MoSiO5 (Cc) was studied in HSE06, where its calculated band gap equals 3.65 eV.
Within an optimally tuned hybrid, Li2TiN2 (P-3m1) is found to have a calculated band gap of 1.75 eV.
Cd3K2Cl8 (R-3m, No. 166) was studied in r²SCAN+rVV10, where its calculated band gap equals 4.30 eV.
Within HSE06, VTaYLuO8 (C2, No. 5) is found to have a calculated band gap of 4.24 eV.
In experiments on BiLaOS2 (P4/nmm), the optical gap is 1.0 eV (from a Tauc plot that assumes a direct transition, at an unstated temperature, by diffuse reflectance, on a powder). Within vdW-DF-cx, BiLaOS2 (P4/nmm, No. 129) is found to have a calculated band gap of 0.78 eV.
Within HSE06, In3Au3P4 (R3m, No. 160) is found to have a calculated band gap of 0.82 eV.
SnCs2I (I-4, No. 82) was studied in HSE06, where its calculated band gap equals 1.64 eV.
Ba2BiAt (I41/amd) was studied in HSE06, where its calculated band gap equals 0.97 eV.
IrTa (Cmcm, No. 63) was studied in PBE, where its calculated band gap equals 0.00 eV.
Within HSE06, Cd2CuCsSe3 (P42/mmc, No. 131) is found to have a calculated band gap of 0.82 eV.
Within HSE06, MgPb2F6 (P21, No. 4) is found to have a calculated band gap of 6.23 eV.
Experimentally, Li4WO5 (P-1) has an optical gap of 4.12 eV (powder, absorption onset in UV-Vis diffuse reflectance). Li4WO5 (I4) was studied in r²SCAN, where its calculated band gap equals 3.73 eV.
Within HSEsol, NaCuBe2As2 (P4/nmm) is found to have a calculated band gap of 1.42 eV.
Ti5Ca2O12 (P-1, No. 2) was studied in r²SCAN, where its calculated band gap equals 3.28 eV.
Within HSE06, Ni2TaNaSb2 (I-42d, No. 122) is found to have a calculated band gap of 0.67 eV.
Within PBE, MgFe6Ge4 (R-3m) is found to have a calculated band gap of 0.00 eV.
Al2Fe3CoO8 (P2221, No. 17) was studied in r²SCAN+U, where its calculated band gap equals 1.12 eV.
As measured, HfO2 (monoclinic, P21/c) has a band gap of 5.7 eV. Within HSE06, HfO2 (R-3, No. 148) is found to have a calculated band gap of 6.14 eV.
CuB5S4 (I-4, No. 82) was studied in HSE06, where its calculated band gap equals 2.39 eV.
Within HSE06, HfZnN2 (R-3m, No. 166) is found to have a calculated band gap of 2.60 eV.
Within DD-r²SCANH with spin-orbit coupling, BaBOF3 (Cc, No. 9) is found to have a calculated band gap of 11.97 eV.
Within r²SCAN, GdTa3Ge (Pmmn) is found to have a calculated band gap of 0.00 eV.
Within HSEsol, LuCuMgS3 (Cmcm) is found to have a calculated band gap of 2.16 eV.
In experiments on Li2O2 (P63/mmc), the optical gap is 3.0 eV (powder, 295 K, UV/Vis diffuse reflectance). Within DD-r²SCANH, hexagonal Li2O2 is found to have a calculated band gap of 6.88 eV.